Fe3Co7 (Amm2), under biaxial strain of -1% in the (001) plane; DFT (PBEsol); volume 10.4 Å³/atom
SnPt2S6 (P-3m1); PBE+D3(BJ); volume 19.1 Å³/atom
Sr2Tl2NP (Pmmm), at 1 GPa; DFT (PBE); volume 28.6 Å³/atom
Mo2S3Se (P-3m1); PBE+D3(BJ); volume 17.8 Å³/atom
SrAl2HfO6 (R32), at 12 GPa; CHGNet 0.3.0 (machine-learned potential); volume 9.8 Å³/atom
Y2MgP2Br2 (R3m); PET-OMat-S (machine-learned potential); volume 29.1 Å³/atom
SnGe (I-4m2); LAK; volume 24.7 Å³/atom
BiNbO4 (Cmmm); SevenNet-0 (machine-learned potential); volume 14.7 Å³/atom; vs measured: BiNbO4 (P-1): volume = 13.55 Å³/atom (diffraction)
NiPd (P-3m1); CHGNet 0.3.0 (machine-learned potential); volume 13.3 Å³/atom
ordered Ga0.75Al0.25As (P3m1); DFT-LDA; volume 22.3 Å³/atom
ThSb2 (P4/nmm), under biaxial strain of +0.75% in the (110) plane; r2SCAN meta-GGA; volume 30.2 Å³/atom; vs measured: unstrained ThSb2 (P4/nmm): volume = 28.97 Å³/atom (diffraction)
HfPtTe4 (P2/m), at 2 GPa; r2SCAN+D3(BJ); volume 27.2 Å³/atom
wurtzite Si0.5Ge0.5, +1% uniaxial deformation along [1-100]; Tersoff (force field); volume 21.4 Å³/atom
alpha-Ti, at 2 GPa; r2SCAN meta-GGA; volume 17.0 Å³/atom; vs measured: Ti (P63/mmc) at ambient pressure: volume = 17.66 Å³/atom (diffraction)
PbSnSSe (P4/mmm), -1% uniaxial deformation along [110]; DFT (PBE); volume 27.2 Å³/atom
AlAsO4 (P3121), -0.8% uniaxial strain along [0001]; PET-OMat-S (machine-learned potential); volume 14.5 Å³/atom; vs measured: unstrained AlAsO4 (P3121): volume = 13.61 Å³/atom (173 K, diffraction)
Ba2GaSbO6 (P4/mmm); PET-OMAD-S (machine-learned potential); volume 13.3 Å³/atom
YIn3N4 (Cmmm); MACE-MPA-0 (machine-learned potential); volume 13.5 Å³/atom
Zr2TiO6 (I4/mmm); r2SCAN meta-GGA; volume 10.4 Å³/atom
Ga2Te3 (Cc); DFT-LDA; volume 29.5 Å³/atom
rocksalt HfN, at 5 GPa; r2SCAN meta-GGA; volume 11.3 Å³/atom; vs measured: HfN (Fm-3m) at ambient pressure: volume = 11.53 Å³/atom (diffraction)
MoSSe (P-6m2), at 2 GPa; PET-OMAD-S+D3(BJ) (machine-learned potential); volume 17.0 Å³/atom
In2AgCu (P-6m2); r2SCAN meta-GGA; volume 19.2 Å³/atom
ordered Sn0.25Ge0.375Si0.375 (Cm); GFN1-xTB (tight binding); volume 25.1 Å³/atom